Computed values

formula & space group & case & functional & remark & result & observed \\
\hline
BiSb$_{3}$S$_{6}$ & Cm & pressurized to 1.5 GPa & rVV10 & - & lowest zone-centre optic mode frequency (negative when imaginary) 49.51 cm⁻¹ & - \\
C2HgN2S2 & C2/m & at 2 GPa & HSE06+D3 & - & a-axis lattice constant 10.72 Å; cell parameter along the b axis 3.857 Å; c 6.191 Å; ρ 4.114 g cm⁻³; average nearest-neighbor distance 1.481 Å; min. Hg–1NN distance 2.422 Å & C2HgN2S2 (C2/m): a = 10.878, b = 4.042, c = 6.435 Å (single crystal, single-crystal diffraction, on the paper's own axes); C2HgN2S2 (C2/m) at ambient pressure: density 3.71 g/cm³ \\
SnSiO4 & P63 & - & r2SCAN & - & direction-averaged hole mass m$_{h}$ (harmonic mean) 3.035 m₀; ω$_{max}$(Γ) of the simulation cell 1154 cm⁻¹ & - \\
FeCoScGe$_{2}$ & I$\bar{4}$m2 & -2.25% biaxial strain parallel to (001) & PBEsol & - & atomic volume 14 Å³ per atom & - \\
ZrV3C4 & Pmm2 & - & r2SCAN & without LO-TO splitting & highest-frequency Γ mode without LO–TO splitting 716 cm⁻¹ & - \\
Lu$_{3}$MgO & Pmmm & in the unit cell of MgSc$_{3}$O & PBEsol & - & electron-phonon resistivity at 300 K 27 μΩ-cm & - \\
Cd5Cu & P4/mmm & on the lattice of Au5Cu & rVV10 & - & DOS near E$_{F}$ (about ±0.2 eV) 0.316 states/eV per atom & - \\
In3Ga2As4Sb & R3m & at 1.5 GPa & HISS & - & atomic volume 26 Å³ per atom & - \\